DFT results

Calculations on Ga2In2AlN5 in R-3m, No. 166 with DFT-HSE06 yield a cell volume per atom of 10 Å³/atom.
Calculations on MgCu2GeSe4 in I-42m, No. 121 (+3% uniaxial strain along [001]) with DFT-PBEsol yield a cell volume per atom of 22 Å³/atom.
With LAK, we obtain for Pt2InSn in P4/mmm a cell volume per atom of 19 Å³/atom.
Calculations on WV2Ru5 in Fmm2, No. 42 with DFT-HSE06 yield a cell volume per atom of 14 Å³/atom.
Calculations on Ru3Ga in Fm-3m with DFT-PBEsol yield a cell volume per atom of 14 Å³/atom.
Calculations on TaAgPd in Ama2, No. 40 with SevenNet-0 (machine-learned potential) yield a cell volume per atom of 17 Å³/atom.
Calculations on BaSrHf2O6 in R3, No. 146 (at 2.5 GPa) with CHGNet 0.3.0 (machine-learned potential) yield a cell volume per atom of 15 Å³/atom.
Calculations on Al2WO6 in P-31m, No. 162 (-1.2% biaxial strain in the (0001) plane) with PET-OMat-S (machine-learned potential) yield a cell volume per atom of 10 Å³/atom.
Calculations on Cr3Si-type Mo3Pt with DFT-r2SCAN yield a cell volume per atom of 16 Å³/atom. When Mo3Pt (Pm-3n) is measured, the volume is 15.50 Å³/atom (diffraction).
With r2SCAN+SOC, we obtain for PtPd2Al in P4/mmm, No. 123 a cell volume per atom of 15 Å³/atom.
Calculations on LiHfIrSi in F-43m, No. 216 with DFT-r2SCAN yield a cell volume per atom of 14 Å³/atom.
Calculations on ordered Be2Zr0.5Ti0.5 in Immm, No. 71 (+0.5% biaxial strain in the (001) plane) with SOGGA yield a cell volume per atom of 12 Å³/atom.
Calculations on ScAlIn in F-43m with DFT-PBEsol yield a cell volume per atom of 22 Å³/atom.
Calculations on La2PtAu in R3m with LDA+SOC yield a cell volume per atom of 27 Å³/atom.
Calculations on AlBAs2 in P-4m2, No. 115 (-0.75% biaxial strain in the (001) plane) with PET-MAD-S 1.6 (machine-learned potential) yield a cell volume per atom of 18 Å³/atom.
Calculations on NbW in Fd-3m, No. 227 with DFT-r2SCAN yield a cell volume per atom of 17 Å³/atom.
Calculations on Ti4Ni4In2BiSb in I-4, No. 82 with DFT-r2SCAN yield a cell volume per atom of 17 Å³/atom.
With DFT-r2SCAN, we obtain for Y2Sc2Sn2N in I4/mmm, No. 139 a cell volume per atom of 22 Å³/atom.
With PET-OMat-S (machine-learned potential), we obtain for YGaAl3N5 in Imm2 a cell volume per atom of 12 Å³/atom.
With r2SCAN+rVV10, we obtain for SnMo4S3Se7 in P3m1, No. 156 a cell volume per atom of 21 Å³/atom.
With DFT-PBEsol, we obtain for BeZnCd2SeTe3 in Amm2, No. 38 a cell volume per atom of 28 Å³/atom.
Calculations on ordered AlP0.5As0.5 in I-42d, No. 122 with DFT-PBEsol yield a cell volume per atom of 22 Å³/atom.
Calculations on Mg3La3AlGa2Si3 in C2, No. 5 with PET-OMat-S (machine-learned potential) yield a cell volume per atom of 24 Å³/atom.
Calculations on ZrTiTa4Mo6 in C2/m, No. 12 (at 2.5 GPa) with DFT-r2SCAN yield a cell volume per atom of 17 Å³/atom.
With DFT-PBEsol, we obtain for LuO3 in Cmcm (-2% biaxial strain in the (001) plane) a cell volume per atom of 11 Å³/atom.
Calculations on Sr2SeH2 in P-3m1, No. 164 with BEEF-vdW yield a cell volume per atom of 23 Å³/atom.
With DFT-PBEsol, we obtain for Ga2Al2NP3 in C2, No. 5 a cell volume per atom of 17 Å³/atom.
Calculations on YKSTe in R3m, No. 160 with DFT-PBEsol yield a cell volume per atom of 30 Å³/atom.
Calculations on Ta2W in I4/mmm, No. 139 with DFT-PBEsol yield a cell volume per atom of 17 Å³/atom.
Calculations on CaC2-type barium dioxide with MACE-MPA-0 (machine-learned potential) yield a cell volume per atom of 17 Å³/atom. Experimentally, it has a volume of 16.52 Å³/atom (diffraction).
With DFT-r2SCAN, we obtain for TaPd3 in Fmmm, No. 69 a cell volume per atom of 15 Å³/atom. In the lab, TaPd3 (I4/mmm) shows a volume of 15.01 Å³/atom (diffraction).
Calculations on SnPbTe2 in R-3m, No. 166 with PET-OMat-S (machine-learned potential) yield a cell volume per atom of 34 Å³/atom.